{"formula": "PbMg2PBr3", "sg": "P4/mmm", "xc": "LDA", "ρ [g/cm³]": 4.937, "mean distance to the closest neighbouring atom [angstrom]": 2.803, "lattice parameter a [angstrom]": 5.606, "cell length c [angstrom]": 5.636, "average distance from the Pb site to its 6 nearest neighbors [angstrom]": 2.808}
{"formula": "ZrSSe", "sg": "P-6m2", "xc": "PBE+D3(BJ)", "ρ [g/cm³]": 4.887, "mean distance to the closest neighbouring atom [angstrom]": 2.640, "lattice parameter a [angstrom]": 3.600, "cell length c [angstrom]": 12.25, "average distance from the Zr site to its 6 nearest neighbors [angstrom]": 2.640}
{"formula": "Pd2CoFe", "sg": "Fm-3m", "xc": "PBEsol", "ρ [g/cm³]": 10.35, "mean distance to the closest neighbouring atom [angstrom]": 2.575, "lattice parameter a [angstrom]": 5.946, "average distance from the Pd site to its 8 nearest neighbors [angstrom]": 2.575}
{"formula": "TiGe3Si2N8", "sg": "Pm", "xc": "PBEsol", "ρ [g/cm³]": 4.308, "mean distance to the closest neighbouring atom [angstrom]": 1.785, "lattice parameter a [angstrom]": 7.912, "b [angstrom]": 3.038, "cell length c [angstrom]": 7.924, "β angle of the conventional unit cell [°]": 118.6}
{"formula": "Sc2SSeTe", "sg": "R3m", "xc": "PBE+D3(BJ)", "ρ [g/cm³]": 4.473, "mean distance to the closest neighbouring atom [angstrom]": 2.633, "lattice parameter a [angstrom]": 3.892, "cell length c [angstrom]": 27.89}
{"formula": "ordered Sn0.5Ge0.5Te", "sg": "R-3m", "xc": "PBE", "ρ [g/cm³]": 6.229, "mean distance to the closest neighbouring atom [angstrom]": 3.063, "lattice parameter a [angstrom]": 4.376, "cell length c [angstrom]": 21.53, "average distance from the Te site to its 6 nearest neighbors [angstrom]": 3.101}
{"formula": "Cd4MgBaSb4", "sg": "P2/m", "xc": "PBE", "ρ [g/cm³]": 5.990, "mean distance to the closest neighbouring atom [angstrom]": 2.980, "lattice parameter a [angstrom]": 7.881, "b [angstrom]": 4.766, "cell length c [angstrom]": 8.108, "β angle of the conventional unit cell [°]": 90.94}
{"formula": "PdPt3Ge2Si2", "sg": "Pm", "xc": "PBEsol", "ρ [g/cm³]": 12.01, "mean distance to the closest neighbouring atom [angstrom]": 2.462, "lattice parameter a [angstrom]": 5.679, "b [angstrom]": 3.602, "cell length c [angstrom]": 6.038, "β angle of the conventional unit cell [°]": 90.09}
{"formula": "MgSn3Zn2O6", "sg": "P4mm", "xc": "r²SCAN+rVV10", "ρ [g/cm³]": 5.025, "mean distance to the closest neighbouring atom [angstrom]": 2.089, "lattice parameter a [angstrom]": 3.880, "cell length c [angstrom]": 13.33, "average distance from the Mg site to its 4 nearest neighbors [angstrom]": 1.953}
{"formula": "ordered Fe3Ge0.5Si0.5", "sg": "P4/mmm", "xc": "PBE", "ρ [g/cm³]": 7.727, "mean distance to the closest neighbouring atom [angstrom]": 2.529, "lattice parameter a [angstrom]": 3.608, "cell length c [angstrom]": 7.195, "average distance from the Fe site to its 12 nearest neighbors [angstrom]": 2.549}
{"formula": "dolomite-type SrB2SnO6", "sg": "R-3", "experimental value": "a = 4.941, c = 16.768 Å (diffraction)", "xc": "PBE", "ρ [g/cm³]": 4.357, "mean distance to the closest neighbouring atom [angstrom]": 1.575, "lattice parameter a [angstrom]": 5.000, "cell length c [angstrom]": 17.11, "average distance from the Sr site to its 6 nearest neighbors [angstrom]": 2.561}
{"formula": "InGaAs2", "sg": "P3m1", "xc": "PBE", "ρ [g/cm³]": 5.198, "mean distance to the closest neighbouring atom [angstrom]": 2.556, "lattice parameter a [angstrom]": 4.211, "cell length c [angstrom]": 13.92, "average distance from the As site to its 4 nearest neighbors [angstrom]": 2.590}
{"formula": "HfNbSiGe", "sg": "Pmmm", "case": "at a pressure of 10 GPa", "xc": "PBEsol", "ρ [g/cm³]": 9.762, "mean distance to the closest neighbouring atom [angstrom]": 2.613, "average distance from the Hf site to its 12 nearest neighbors [angstrom]": 2.846}
{"formula": "Mo4Nb", "sg": "R-3m", "xc": "PBEsol", "ρ [g/cm³]": 9.802, "mean distance to the closest neighbouring atom [angstrom]": 2.667, "lattice parameter a [angstrom]": 3.009, "cell length c [angstrom]": 30.89, "average distance from the Nb site to its 12 nearest neighbors [angstrom]": 2.876}
{"formula": "ordered RuSn0.75Si0.25", "sg": "R3", "xc": "r2SCAN", "ρ [g/cm³]": 10.06, "mean distance to the closest neighbouring atom [angstrom]": 2.518, "lattice parameter a [angstrom]": 7.276, "cell length c [angstrom]": 8.518, "average distance from the Sn site to its 13 nearest neighbors [angstrom]": 2.928}
{"formula": "AlSb (aluminum antimonide)", "sg": "Cmcm", "experimental value": "AlSb (cubic, F-43m): density = 4.26 g/cm³ (298 K)", "xc": "PBEsol", "ρ [g/cm³]": 5.373, "mean distance to the closest neighbouring atom [angstrom]": 2.804, "lattice parameter a [angstrom]": 5.609, "b [angstrom]": 6.316, "cell length c [angstrom]": 5.189, "shortest Al–X distance (X any atom) [angstrom]": 2.804}